First-principles data

LiNa3S4 (P-3m1) ((0001)-plane biaxial strain: +2.4%, cell clamped out of plane) was studied in LDA (remark: doubtful), where its hole mass (harmonic mean over directions) equals 1.143 m_e. Within PBEsol, CoFe2Ni (P4mm) (under uniaxial strain of +1.5% in the [100] direction) is found to have a magnetic moment of 1.82 μB/atom. Within PBEsol, Ga2Se2Te2Zn (C2) is found to have a mean distance from the Ga site to its 4 nearest neighbours of 2.530 Å. Within PBE, a 2D sheet of MoO3 is found to have an electron affinity of 6.58 eV. C2MoSi (P3m1) was studied in PBEsol, where its density of states within about 0.2 eV of the Fermi level equals 0.404 states/eV per atom. Li9Ge4 (P63/mmc) (-1.2% uniaxial strain along [0001]) was studied in PET-MAD-S 1.6 (machine-learned potential), where its volume equals 15.4 Å³/atom. In experiments on unstrained Li9Ge4 (Cmcm), the volume is 16.61 Å³/atom (diffraction). N2PbSi (P3m1) was studied in MACE-MPA-0+D3(BJ) (machine-learned potential), where its elastic constant C11 equals 191.9 GPa, its elastic constant C12 equals 70.51 GPa, its elastic constant C13 equals 7.04 GPa, its elastic constant C33 equals 19.42 GPa and its elastic constant C44 equals -2.19 GPa. full-Heusler Co2FeGa was studied in AM05, where its theoretical band gap equals 0.00 eV. As measured, it has a band gap of 0 eV (metallic, no gap). AgAl (P-6m2) ((0001)-plane biaxial strain: +2.4%, cell clamped out of plane) was studied in LDA+SOC, where its density of states within about 0.2 eV of the Fermi level equals 0.270 states/eV per atom and its mean Fermi velocity equals 9.652 10⁵ m/s. Within optB88-vdW, Co5NiTi4 (P4/mmm) is found to have a density of states within about 0.2 eV of the Fermi level of 1.097 states/eV per atom, a spin polarisation near the Fermi level of -5.57 % and a largest spin moment on one atom of 0.182 μB. Cu2HgSe4Sn (I-4) (biaxially strained by -2% in the (001) plane) was studied in SevenNet-l3i5 (machine-learned potential), where its energy relative to the unstrained cell equals 3.124 meV/atom and its mean in-plane stress, positive in tension equals -0.991 GPa. Within RPBE, BeCdSSe (P3m1) (remark: doubtful; without LO-TO splitting) is found to have a highest zone-center phonon of 669 cm-1. Within MACE-MPA-0+D3(BJ) (machine-learned potential), O3SnZn (P2/c) is found to have a volume of 11.4 Å³/atom. Sn2Mo2N5F5 (Pm) (+0.75% shear strain between [001] and [010]) was studied in PBEsol (remark: doubtful: the cells may differ in a second way, such as a distortion that only some of them made, so their differences needn't come from the stated change), where its mean distance to the nearest neighbour equals 1.918 Å, its shortest distance from Sn to its first shell of neighbours equals 1.946 Å and its longest distance from Sn to its first shell of neighbours equals 2.400 Å. A 2D sheet of AlN was studied in PBEsol, where its electron affinity equals 2.46 eV. AgCo4Cu3 (I4/mmm) (under uniaxial strain of +1.6% in the [001] direction) was studied in SevenNet-l3i5 (machine-learned potential), where its energy relative to the unstrained cell equals 1.312 meV/atom and its uniaxial stress, positive in tension equals 2.169 GPa. Within r2SCAN+D3(BJ), MgO2Sn (Imma) is found to have a lattice constant a of 5.461 Å, a lattice constant b of 5.524 Å, a lattice constant c of 8.629 Å, a density of 4.466 g/cm³, a mean distance to the nearest neighbour of 2.040 Å and a shortest distance from Mg to its first shell of neighbours of 1.989 Å. Within PBE+D3(BJ), F3OV (P21/c) is found to have a theoretical band gap of 3.29 eV. PbZrO3 (Pnma) was studied in r²SCAN (remark: doubtful: it includes the strain energy of another functional's geometry), where its formation energy equals -2.75 eV/atom. AsGaPTl (R3m) was studied in rSCAN (remark: doubtful: it includes the strain energy of another functional's geometry), where its formation energy equals -0.10 eV/atom. cubic perovskite F3KMn (Pm-3m) was studied in PBEsol, where its density equals 3.471 g/cm³, its mean distance to the nearest neighbour equals 2.255 Å, its lattice constant a equals 4.165 Å and its mean distance from the K site to its 12 nearest neighbours equals 2.945 Å. Measurements on it find a density of 3.409 g/cm³ (cubic perovskite, 298 K, X-ray density) and a = 4.19 Å (perovskite, cubic or pseudocubic perovskite cell). O5TiW (Pmc21) (biaxially strained by +1% in the (001) plane) was studied in PBE, where its volume equals 16.8 Å³/atom. Within PBE, AgCu3Ni2Sn2 (R3m) (under 2.5 GPa pressure) is found to have a density of states within about 0.2 eV of the Fermi level of 0.404 states/eV per atom. MoSSe (P-6m2) (biaxially strained by +0.75% in the (0001) plane) was studied in GFN1-xTB (tight binding) (remark: doubtful: it relaxed to a cell whose proportions differ from the given one's by over 8%), where its energy relative to the unstrained cell equals 1.128 meV/atom and its mean in-plane stress, positive in tension equals 1.242 GPa.